{"compound": "CdZn5S3Se3", "space_group": "No. 8", "system": "(100) plane strained biaxially by -1.5%", "method": "DFT (LDA)", "reciprocal of the direction-averaged inverse hole effective mass [mₑ]": 0.322, "strain energy per atom [meV per atom]": 4.477, "average of the two in-plane principal stresses (tension taken as positive) [GPa]": -2.154}
{"compound": "ordered W0.25Mo0.75Se2", "space_group": "No. 25", "method": "rev-vdW-DF2", "mean atomic volume [Å3/atom]": 20.6}
{"compound": "Ni6InBi", "space_group": "No. 25", "method": "PET-OMat-S (machine-learned potential)", "mean atomic volume [Å3/atom]": 13.5}
{"compound": "BePdF6", "space_group": "No. 148", "system": "(0001) plane strained biaxially by -1.2%", "method": "SevenNet-l3i5 (machine-learned potential)", "strain energy per atom [meV per atom]": 0.806, "average of the two in-plane principal stresses (tension taken as positive) [GPa]": -1.046}
{"compound": "rutile HfO2", "system": "12 GPa", "observed": "HfO2 (P21/c) at ambient pressure: volume 11.53 Å³/atom (diffraction)", "method": "WC", "mean atomic volume [Å3/atom]": 11.8}
{"compound": "SrSi2Ge", "space_group": "No. 123", "system": "0.5 GPa", "method": "DFT-r2SCAN", "lattice constant a [Å]": 4.356, "c lattice constant [Å]": 4.371, "crystal density [g/cm3]": 4.332, "average nearest-neighbor distance ⟨d_NN⟩ [Å]": 3.080, "average of the 12 shortest interatomic distances from the Ge site [Å]": 3.084}
{"compound": "MgSnP2", "space_group": "No. 160", "method": "PET-MAD-S 1.6 (machine-learned potential)", "mean atomic volume [Å3/atom]": 25.3}
{"compound": "hcp Pt", "method": "DFT-r2SCAN", "remark": "doubtful", "DOS at the Fermi level [states/eV per atom]": 1.408, "structural energy difference ΔE relative to the fcc phase [meV per atom]": 54.74}